Crystal; Space group; Case; observed; Method; Result
ZnAt2; I-42d; -; -; DFT (r2SCAN); "a-axis length 6.526 Å; c 11.79 Å; ρ 6.420 g/cm3; average nearest-neighbor distance ⟨d_NN⟩ 2.723 Å; average bond length from Zn to its 4 closest atoms 2.723 Å"
rubidium sodium aluminum chloride Rb₂NaAlCl₆; No. 225; -; -; hybrid DFT (HSE06); "a-axis length 10.18 Å; ρ 2.730 g/cm3; average nearest-neighbor distance ⟨d_NN⟩ 2.628 Å"
Mg-Rh-Ag compound Mg₄RhAg; No. 123; at p = 4.5 GPa; -; DFT (r2SCAN); "a-axis length 3.220 Å; c 9.790 Å; ρ 5.040 g/cm3; average nearest-neighbor distance ⟨d_NN⟩ 2.721 Å; minimum distance from Rh to its nearest neighbors 2.659 Å; maximum first-shell Rh–neighbour separation r_max 2.659 Å"
SrIrCuZn; R3m; -1% uniaxial strain along [1-100]; -; DFT (r2SCAN); "a-axis length 4.293 Å; c 15.77 Å; ρ 8.031 g/cm3; average nearest-neighbor distance ⟨d_NN⟩ 2.594 Å; minimum distance from Sr to its nearest neighbors 2.903 Å; maximum first-shell Sr–neighbour separation r_max 3.750 Å"
InAl3P2As2; Amm2; -; -; DFT (r2SCAN); "a-axis length 4.008 Å; b-axis length 8.045 Å; c 11.36 Å; ρ 3.697 g/cm3; average nearest-neighbor distance ⟨d_NN⟩ 2.428 Å; minimum distance from P to its nearest neighbors 2.396 Å"
strontium calcium bromide SrCaBr₄; No. 10; -; -; r²SCAN+D3(BJ); "a-axis length 6.241 Å; b-axis length 4.372 Å; c 7.613 Å; ρ 3.576 g/cm3; average nearest-neighbor distance ⟨d_NN⟩ 2.931 Å; average bond length from Br to its 3 closest atoms 2.976 Å"
delafossite PtCoO₂; -; biaxial ε_∥ = -1.5%, (101̄0) plane; unstrained PtCoO2 (delafossite, R-3m): a = 2.823, c = 17.808 Å (hexagonal setting, powder XRD); DFT (r2SCAN); "a-axis length 2.838 Å; c 17.52 Å; ρ 11.82 g/cm3; average nearest-neighbor distance ⟨d_NN⟩ 1.902 Å; minimum distance from Co to its nearest neighbors 1.879 Å; maximum first-shell Co–neighbour separation r_max 1.891 Å"
silver gold selenide Ag₃AuSe₂; No. 155; -; Ag3AuSe2 (fischesserite, I4132): density = 9.05 g/cm³ (calculated from X-ray cell); DFT (r2SCAN); "a-axis length 7.377 Å; c 8.517 Å; ρ 8.421 g/cm3; average nearest-neighbor distance ⟨d_NN⟩ 2.641 Å; average bond length from Se to its 7 closest atoms 2.769 Å"
L12 VRh₃; -; under uniaxial strain of +1.5% in the [111] direction; unstrained VRh3 (Pm-3m): a = 3.784 Å (diffraction); DFT (r2SCAN); "a-axis length 3.786 Å; ρ 11.01 g/cm3; average nearest-neighbor distance ⟨d_NN⟩ 2.661 Å; minimum distance from Rh to its nearest neighbors 2.661 Å; maximum first-shell Rh–neighbour separation r_max 2.693 Å; ⟨ε_⊥⟩ -0.280 %"
Al2NP; Pmn21; at 6 GPa; -; DFT (r2SCAN); "a-axis length 3.370 Å; b-axis length 6.116 Å; c 5.424 Å; ρ 2.939 g/cm3; average nearest-neighbor distance ⟨d_NN⟩ 1.992 Å; minimum distance from Al to its nearest neighbors 1.891 Å"
cesium vanadium sulfide CsVS₂; No. 15; under uniaxial strain of -2% in the [010] direction; -; DFT (PBEsol); "a-axis length 7.379 Å; b-axis length 12.02 Å; c 5.540 Å; ρ 3.602 g/cm3; average nearest-neighbor distance ⟨d_NN⟩ 2.549 Å; minimum distance from S to its nearest neighbors 2.220 Å"
lithium rhodium fluoride LiRhF₄; No. 65; under uniaxial strain of +2.4% in the [010] direction; -; hybrid DFT (HSE06); "a-axis length 6.447 Å; b-axis length 7.213 Å; c 3.031 Å; ρ 4.379 g/cm3; average nearest-neighbor distance ⟨d_NN⟩ 1.970 Å; minimum distance from F to its nearest neighbors 1.955 Å"
magnesium zirconium oxide MgZr₃O; No. 221; -; -; DFT (r2SCAN); "a-axis length 4.506 Å; ρ 5.699 g/cm3; average nearest-neighbor distance ⟨d_NN⟩ 2.440 Å; average bond length from Mg to its 12 closest atoms 3.186 Å"
Cr-Mn compound Cr₂Mn; No. 63; -; -; DFT (r2SCAN); "a-axis length 2.808 Å; b-axis length 11.88 Å; c 3.976 Å; ρ 7.963 g/cm3; average nearest-neighbor distance ⟨d_NN⟩ 2.399 Å; minimum distance from Mn to its nearest neighbors 2.420 Å"
TiHfSSe3; P3m1; at 1 GPa; -; r²SCAN+rVV10; "a-axis length 3.607 Å; c 11.90 Å; ρ 6.134 g/cm3; average nearest-neighbor distance ⟨d_NN⟩ 2.562 Å; minimum distance from Se to its nearest neighbors 2.560 Å; maximum first-shell Se–neighbour separation r_max 2.648 Å"
ZrSn₂S₄Se₂; No. 156; under uniaxial strain of -3% in the [112̄0] direction; -; r²SCAN+D3(BJ); "a-axis length 3.702 Å; c 18.15 Å; ρ 4.832 g/cm3; average nearest-neighbor distance ⟨d_NN⟩ 2.577 Å; minimum distance from Se to its nearest neighbors 2.655 Å; maximum first-shell Se–neighbour separation r_max 2.701 Å"
CdAlSbS; R3m; -; -; DFT (r2SCAN); "a-axis length 4.283 Å; c 20.65 Å; ρ 4.453 g/cm3; average nearest-neighbor distance ⟨d_NN⟩ 2.463 Å; ⟨d_NN⟩ for S 2.291 Å"
MgRh5; R32; +1.2% biaxial strain in the (0001) plane; -; DFT (r2SCAN); "a-axis length 4.783 Å; c 12.93 Å; ρ 10.48 g/cm3; average nearest-neighbor distance ⟨d_NN⟩ 2.648 Å; minimum distance from Mg to its nearest neighbors 2.684 Å; maximum first-shell Mg–neighbour separation r_max 2.762 Å"
Mg5SSeTe3; R3m; +1.6% uniaxial strain along [0001]; -; DFT (r2SCAN); "a-axis length 4.358 Å; c 54.79 Å; ρ 3.401 g/cm3; average nearest-neighbor distance ⟨d_NN⟩ 2.634 Å; minimum distance from S to its nearest neighbors 2.459 Å; maximum first-shell S–neighbour separation r_max 2.602 Å"
manganese cobalt silicide Mn₃Co₄Si; No. 139; -; -; DFT (r2SCAN); "a-axis length 3.979 Å; c 11.30 Å; ρ 7.959 g/cm3; average nearest-neighbor distance ⟨d_NN⟩ 2.428 Å"
molybdenum(IV) telluride; No. 187; -; MoTe2 (P63/mmc): density = 7.7 g/cm³; r²SCAN+rVV10; "a-axis length 3.537 Å; c 7.830 Å; ρ 6.873 g/cm3; average nearest-neighbor distance ⟨d_NN⟩ 2.720 Å; average bond length from Mo to its 6 closest atoms 2.720 Å"
beryllium cadmium sulfide BeCd₄S₅; No. 82; at p = 2 GPa; -; DFT (r2SCAN); "a-axis length 8.833 Å; c 5.643 Å; ρ 4.668 g/cm3; average nearest-neighbor distance ⟨d_NN⟩ 2.311 Å; minimum distance from Be to its nearest neighbors 2.114 Å; maximum first-shell Be–neighbour separation r_max 2.114 Å"
Zr-Sc-Rh compound ZrScRh₁₀; No. 12; under uniaxial strain of -1.5% in the [100] direction; -; DFT (r2SCAN); "a-axis length 7.606 Å; b-axis length 7.754 Å; c 6.222 Å; ρ 11.08 g/cm3; average nearest-neighbor distance ⟨d_NN⟩ 2.682 Å; minimum distance from Zr to its nearest neighbors 2.715 Å"
Mg₂Zn₃S₄Te; No. 160; biaxial ε_∥ = -0.75%, (0001) plane; -; hybrid DFT (HSE06); "a-axis length 3.960 Å; c 49.93 Å; ρ 3.678 g/cm3; average nearest-neighbor distance ⟨d_NN⟩ 2.402 Å; minimum distance from Te to its nearest neighbors 2.658 Å; maximum first-shell Te–neighbour separation r_max 2.767 Å"